compound; symmetry; system; method; remark; result; lab value
Ru2NiAl3; P-3m1; under 7.5 GPa; WC+SOC; -; electronic DOS in a window of about ±0.2 eV centered on the Fermi energy 0.224 states/eV per atom; -
BaSrH3Br; C2/m; -; GGA-PBEsol; -; V/N 19.0 Å³/atom; -
HfScRh2Cu2Si4; C222; -; HSE06 hybrid DFT; -; formation energy -0.79 eV/atom; -
NaIrSSe; R3m; -; MS-PBEl; doubtful; electron band mass 0.30 mₑ; -
HfSnS2Te2; P3m1; -; r2SCAN+D3(BJ); without LO-TO splitting; highest-frequency Γ mode without LO–TO splitting 299 cm-1; -
Cd3Hg2Se5; I-4m2; [100] axis strained uniaxially by +1%; r2SCAN meta-GGA; without LO-TO splitting; highest-frequency Γ mode without LO–TO splitting 188 cm-1; -
BaLaAg2Sb2; P-3m1; keeping the BaLaPd2Sb2 lattice; GGA-PBEsol; -; "basal-plane resistivity due to electron-phonon scattering at 300 K 65.56 micro-ohm cm; c-axis electron-phonon resistivity at 300 K 919.4 micro-ohm cm; electron-phonon interaction constant lambda 0.427; electronic mean free path at T = 300 K 3.411 nm"; -
B-type Sc2O3; C2/m; [001] axis strained uniaxially by -1.5%; rigid-ion Morse (force field); -; "strain energy per atom 2.632 meV atom⁻¹; σ_uniaxial (tensile > 0) -4.785 GPa"; -
ScAgGaSn; Pmmm; -; r2SCAN meta-GGA; without LO-TO splitting; highest-frequency Γ mode without LO–TO splitting 237 cm-1; -
BeAu2SiTe4; I-4; -; LAK; -; formation energy -0.13 eV/atom; -
CaAu2Sn2; I4/mmm; -; r2SCAN meta-GGA; without LO-TO splitting; highest-frequency Γ mode without LO–TO splitting 190 cm-1; -
Rb2KInBr4; P2/m; [001] axis strained uniaxially by +1%; GGA-PBEsol; without LO-TO splitting; highest-frequency Γ mode without LO–TO splitting 118 cm-1; -
TaNb5N3; Cm; -; GGA-PBEsol; -; V/N 13.2 Å³/atom; -
AgHg2GaSe4; I-42m; -; PET-OMAD-S (machine-learned potential); -; "polycrystalline shear modulus in the Voigt-Reuss-Hill approximation 16.22 GPa; VRH Young's modulus 44.19 GPa; C11 66.93 GPa; C12 48.29 GPa; C13 46.86 GPa; C33 63.44 GPa"; -
Ba2LaRuO6; R-3; (0001) biaxial strain, ε = +1.5%; SevenNet-0 (machine-learned potential); not the ground state; V/N 16.4 Å³/atom; unstrained Ba2LaRuO6 (P-1): volume = 15.59 Å³/atom (diffraction)
Pd4Se; P-42_1c; [001] axis strained uniaxially by +3.6%; PET-OMAD-S (machine-learned potential); -; V/N 15.5 Å³/atom; -
Ta2Co3Cu; R-3m; +6.75% shear, axes [0001] and [1-100]; EAM (force field); -; lowest Γ-point phonon frequency excluding acoustic modes (imaginary reported as negative) 33.25 cm-1; -
Zn3Al; C2/m; (010) biaxial strain, ε = -2%; SevenNet-0 (machine-learned potential); without LO-TO splitting; highest-frequency Γ mode without LO–TO splitting 217 cm-1; -
CdMoF6; R-3; -; HSE06 hybrid DFT; doubtful: it relaxed to a cell whose proportions differ from the given one's by over 8%; largest local spin magnetic moment μ_spin 1.289 μ_B; -
Mn2SnSe4; Cmmm; -; MACE-MPA-0 (machine-learned potential); -; formation energy -0.41 eV/atom; -
Al4SbAs3; Pm-3m; -; HSE06 hybrid DFT; -; computed bandgap energy 0.00 eV; -
Ti3RuCN3; Pmm2; -; SevenNet-l3i5 (machine-learned potential); without LO-TO splitting; highest-frequency Γ mode without LO–TO splitting 646 cm-1; -
SrSnWO6; P312; -; r2SCAN meta-GGA; -; electron band mass 0.75 mₑ; -
TiRhAs; P-62m; -; PET-OMat-S (machine-learned potential); -; bulk modulus 175 GPa; -